Calculated properties

orthorhombic Ni₃Ag₂CuSn₂ (Pmm2, orthorhombic) (under biaxial strain of +3% in the (001) plane) was studied in r2SCAN meta-GGA, where its mean density of states in a window of roughly ±0.2 eV centred on EF equals 0.459 states/eV per atom, its E(ε) − E(0) equals 2.953 meV per atom and its average in-plane stress (σxx + σyy)/2 (tensile > 0) equals 1.032 GPa.
Within DFT (PBE), orthorhombic TiW (Cmmm, orthorhombic) (under biaxial strain of -2% in the (001) plane) is found to have a mean density of states in a window of roughly ±0.2 eV centred on EF of 1.440 states/eV per atom, an avg. Fermi velocity vF of 3.964 10⁵ m/s, an E(ε) − E(0) of 13.13 meV per atom and an average in-plane stress (σxx + σyy)/2 (tensile > 0) of -6.763 GPa.
monoclinic Ag₃CuIn₂Sn₂ (Pm, monoclinic) (under biaxial strain of +1.6% in the (100) plane) was studied in DFT (PBE), where its mean density of states in a window of roughly ±0.2 eV centred on EF equals 0.389 states/eV per atom and its average in-plane stress (σxx + σyy)/2 (tensile > 0) equals 0.795 GPa.
Within DFT (PBE), a sheet of MnBiInTe4 is found to have a mean density of states in a window of roughly ±0.2 eV centred on EF of 0.239 states/eV per atom, a spin polarization around the Fermi energy of 41.21 % and a largest on-site spin moment of 4.166 μ_B.
Within r2SCAN meta-GGA, Ta2VTiSi4 (Pmm2) (+2.25% shear strain between [010] and [001]) is found to have a mean density of states in a window of roughly ±0.2 eV centred on EF of 0.417 states/eV per atom, an E(ε) − E(0) of 3.100 meV per atom and a shearing stress (τ) of 2.923 GPa.
Within r2SCAN meta-GGA, a sheet of Sn2SeTe3 (on the lattice of W2SeTe3) is found to have a mean density of states in a window of roughly ±0.2 eV centred on EF of 0.596 states/eV per atom.
trigonal TiCrN₂ (P3m1, trigonal) was studied in r2SCAN+rVV10, where its mean density of states in a window of roughly ±0.2 eV centred on EF equals 0.563 states/eV per atom, its avg. Fermi velocity vF equals 3.553 10⁵ m/s, its spin polarization around the Fermi energy equals 6.28 % and its largest on-site spin moment equals 2.671 μ_B.
Within rSCAN, hexagonal Cd₃BiNAs₂ (P6̄m2, hexagonal) (under an applied pressure of 3 GPa) is found to have a mean density of states in a window of roughly ±0.2 eV centred on EF of 0.160 states/eV per atom.
rhombohedral LaSb₂NiO₆ (R3, rhombohedral) (under an applied pressure of 7.5 GPa) was studied in DFT (PBEsol), where its mean density of states in a window of roughly ±0.2 eV centred on EF equals 0.411 states/eV per atom, its spin polarization around the Fermi energy equals -10.14 % and its largest on-site spin moment equals 1.489 μ_B.
CsCl-type MgAg was studied in DFT (PBEsol), where its mean density of states in a window of roughly ±0.2 eV centred on EF equals 0.280 states/eV per atom, its avg. Fermi velocity vF equals 12.72 10⁵ m/s, its Hill shear modulus equals 31.96 GPa, its E_VRH equals 83.67 GPa, its C11 equals 91.08 GPa and its C12 equals 63.89 GPa. Experimentally, MgAg (Pm-3m) has a C11 of 83.8 GPa (beta', single crystal, 300 K) and a C12 of 56.4 GPa (at 300 K, by ultrasonic pulse-echo, on a single crystal).
PtNiCu3 (R3m) (+2% biaxial strain in the (0001) plane) was studied in DFT-LDA, where its mean density of states in a window of roughly ±0.2 eV centred on EF equals 0.817 states/eV per atom, its spin polarization around the Fermi energy equals -37.51 % and its largest on-site spin moment equals 0.344 μ_B.
rhombohedral BAlSb₂ (R3m, rhombohedral) (under biaxial strain of +0.5% in the (0001) plane) was studied in r2SCAN meta-GGA (remark: doubtful: the average over energy may be far from the value at the Fermi level itself, and can even change the other way), where its mean density of states in a window of roughly ±0.2 eV centred on EF equals 0.017 states/eV per atom.